At the r2SCAN+rVV10 level, SnS$_2$O$_8$ in C2/m (at p = 1 GPa) shows a lattice constant a of 9.560 Å, a lattice constant b of 6.075 Å, a lattice constant c of 4.717 Å, a density of 3.845 g/cm³, a mean distance to the nearest neighbour of 1.526 Å and a shortest distance from O to its first shell of neighbours of 1.415 Å. At the r2SCAN meta-GGA level, Mn in P6$_3$/mmc (at p = 10 GPa) shows a lattice constant a of 2.435 Å, a lattice constant c of 11.83 Å, a density of 9.010 g/cm³, a mean distance to the nearest neighbour of 2.418 Å, a shortest distance from Mn to its first shell of neighbours of 2.414 Å and a longest distance from Mn to its first shell of neighbours of 2.435 Å. Experiment gives Mn (bcc) at ambient pressure a density of 7.47 g/cm³. At the r2SCAN meta-GGA level, TiSn$_3$S$_6$Se$_2$ in C2 (under biaxial strain of -1.6% in the (100) plane) shows a lattice constant a of 12.68 Å, a lattice constant b of 7.276 Å, a lattice constant c of 7.273 Å, a density of 4.469 g/cm³, a mean distance to the nearest neighbour of 2.513 Å and a shortest distance from S to its first shell of neighbours of 2.379 Å. According to r2SCAN meta-GGA, ordered Mg$_2$Si$_{0.75}$Ge$_{0.25}$O$_4$ in Pm has a lattice constant a of 4.788 Å, a lattice constant b of 5.974 Å, a lattice constant c of 10.19 Å, a density of 3.458 g/cm³, a mean distance to the nearest neighbour of 1.775 Å and a β of the conventional cell of 90.05 °. At the DFT (PBEsol) level, Co$_2$PtPd in P4/mmm (+0.5% strain applied along the [001] axis) shows a lattice constant a of 2.641 Å, a lattice constant c of 14.71 Å, a density of 13.57 g/cm³, a mean distance to the nearest neighbour of 2.617 Å, a shortest distance from Co to its first shell of neighbours of 2.613 Å and a longest distance from Co to its first shell of neighbours of 2.641 Å. According to r2SCAN+D3(BJ), TaS$_2$ in R$\bar{3}$m (at p = 1.5 GPa) has a lattice constant a of 3.346 Å, a lattice constant c of 35.12 Å, a density of 7.172 g/cm³, a mean distance to the nearest neighbour of 2.459 Å, a shortest distance from Ta to its first shell of neighbours of 2.458 Å and a longest distance from Ta to its first shell of neighbours of 2.459 Å. Measurements on TaS2 (6R, R-3m) at ambient pressure find a = 3.335, c = 35.85 Å. Measurements on TaS2 (hexagonal) at ambient pressure find a density of 6.86 g/cm³ (298 K). According to r2SCAN meta-GGA, NiVO4 in P2/c (at 4.5 GPa) has a lattice constant a of 4.273 Å, a lattice constant b of 5.337 Å, a lattice constant c of 4.769 Å, a density of 5.303 g/cm³, a mean distance to the nearest neighbour of 1.819 Å and a shortest distance from O to its first shell of neighbours of 1.776 Å. According to r2SCAN meta-GGA, Ti$_4$CoNiAl$_5$ in Pm (under biaxial strain of -3% in the (010) plane) has a lattice constant a of 6.595 Å, a lattice constant b of 3.049 Å, a lattice constant c of 8.109 Å, a density of 4.535 g/cm³, a mean distance to the nearest neighbour of 2.457 Å and a shortest distance from Ni to its first shell of neighbours of 2.393 Å. At the HSE06 hybrid DFT level, La$_6$SbPO$_6$ in Cm shows a lattice constant a of 13.76 Å, a lattice constant b of 4.019 Å, a lattice constant c of 12.29 Å, a density of 6.020 g/cm³, a mean distance to the nearest neighbour of 2.471 Å and a β of the conventional cell of 118.6 °. According to DFT (PBEsol), Co$_4$Pd in R$\bar{3}$m (without spin polarization) has a lattice constant a of 2.502 Å, a lattice constant c of 30.25 Å, a density of 10.39 g/cm³ and a mean distance to the nearest neighbour of 2.404 Å. According to DFT (PBEsol), Li$_4$NCl in R$\bar{3}$m (under biaxial strain of +1.5% in the (10$\bar{1}$0) plane) has a lattice constant a of 3.609 Å, a lattice constant c of 19.92 Å, a density of 1.694 g/cm³, a mean distance to the nearest neighbour of 2.071 Å, a shortest distance from Li to its first shell of neighbours of 1.920 Å and a longest distance from Li to its first shell of neighbours of 2.148 Å. In experiments on unstrained Li4NCl (R-3m), a = 3.662, c = 19.772 Å (powder). According to DFT (PBEsol), ordered CdSn$_{0.5}$Ge$_{0.5}$P$_2$ in C2 has a lattice constant a of 8.207 Å, a lattice constant b of 11.21 Å, a lattice constant c of 5.805 Å, a density of 4.749 g/cm³ and a mean distance to the nearest neighbour of 2.413 Å.